Compound & Space group & Case & Functional & Remark & Result & expt. \\
\hline
LiMnPO4 & Pnma, no. 62 & - & BLYP & of the electrons alone, at long wavelengths & optical refractive index 1.79; optical birefringence 0.0510 & refractive index 1.663 (at 589 nm, least principal value), size of the birefringence 0.014 (lithiophilite, at 589 nm, approximate maximum birefringence) \\
GdAl2 & Fd-3m & - & HSE06 & - & cell volume per atom 20.6 Å³/atom & - \\
double perovskite Ba2MgWO6 & - & - & LDA & - & static dielectric constant ε0 20.7 & static permittivity 19 (complex perovskite, at microwave frequency) \\
monazite LaPO4 & - & - & PBE & - & rigidity modulus μ of the isotropic aggregate 46.6 GPa; Young's modulus (isotropic average) 121 GPa; effective isotropic Poisson ratio 0.301; stiffness matrix element C11 223 GPa; stiffness matrix element C12 69.8 GPa; stiffness matrix element C13 68.1 GPa & shear modulus 52 GPa (monazite), Young's modulus 133 GPa (polycrystal), Poisson's ratio 0.28 (monazite) \\
defect chalcopyrite ZnGa2Se4 & - & single point on the r2SCAN geometry & HSE06 & - & calculated minimum vertical gap between the valence and conduction bands 2.52 eV & band gap 2.2 eV (defect chalcopyrite, 298 K, approximate) \\
CsNbB2O6 & Pmn21, no. 31 & - & r2SCAN & - & a-axis lattice constant 7.582 Å; unit-cell parameter b 3.995 Å; cell parameter along the c axis 9.770 Å & a = 7.527, b = 3.988, c = 9.717 Å (diffraction, on the paper's own axes) \\
B4C & Cm & - & r2SCAN & - & E_f -0.13 eV/atom & B4C (R-3m): formation enthalpy -71.13 kJ/mol (298 K) \\
ilmenite FeTiO3 & R-3 & - & B3LYP & - & calculated energy gap 2.63 eV & - \\